Within r2SCAN meta-GGA, Y₃AlO₆ [Cmc2₁] is found to have a volume per atom of 13 Å³/atom.
Within r2SCAN meta-GGA, Ta₂VC₂ [R3̄m] is found to have a net magnetization of 0.0 μB per atom.
Within r2SCAN meta-GGA, MgIrO₄ [Cmmm] is found to have an elongation of the Wulff polyhedron of 1.16, a Wulff shape flatness of 1.59, a relative area of the most exposed facet family in the Wulff construction of 41 %, an area-averaged γ of the equilibrium crystal shape (ECS) of 1.003 J/m^2, a formation energy E_f of 5 nm NPs of -1.376 eV/atom and an ECS sphericity of 0.87.
InSbTe3 [R3m] was studied in HSE06 hybrid DFT, where its calculated Eg equals 0.3 eV.
Within r2SCAN meta-GGA, SrGd₂O₄ [Pnma] is found to have a largest atom-resolved magnetic moment of 6.85 μ_B, a saturation magnetization of 0.00 T and an energy of the lowest non-ferromagnetic order relative to the ferromagnetic state of -3 meV per magnetic atom. Experimentally, SrGd2O4 (Pnma) has an ordered moment of 6.8 μB (for Gd, 1.6 K, powder neutron diffraction).
Within r2SCAN meta-GGA, V_N⁰ in Ti₃InN [Pm3̄m] is found to have a change in total cell magnetization due to one vacancy of 2 μ_B.
Within r2SCAN+U, Gd₂Mo₄O₁₅ [P2₁/c] (remark: the magnetic order is undecided) is found to have a largest atom-resolved magnetic moment of 6.86 μ_B, a saturation magnetization of 0.00 T and an energy of the lowest non-ferromagnetic order relative to the ferromagnetic state of 0.0 meV per magnetic atom.
Within DFT (PBEsol), Mo₃Si₄ [I4/mmm] is found to have a formation energy from the elements of -0.5 eV/atom.
Within r2SCAN meta-GGA, a Sr₃Zr₂O₇(101) slab [I4/mmm] (remark: perhaps lowered by a distortion) is found to have a specific surface energy of 1.0 J/m^2.
Sr3MoN4 [C2/c] was studied in r2SCAN meta-GGA, where its bulk modulus B equals 74 GPa.
Bi2Ge2Se5 [P-3m1] was studied in vdW-DF-cx, where its formation energy from the elements equals -0.3 eV/atom.
CaBe₇Cd₈Ge₁₆P₃₂ [I4̄] (non-spin-polarized) was studied in r2SCANh, where its calculated Eg equals 1.8 eV.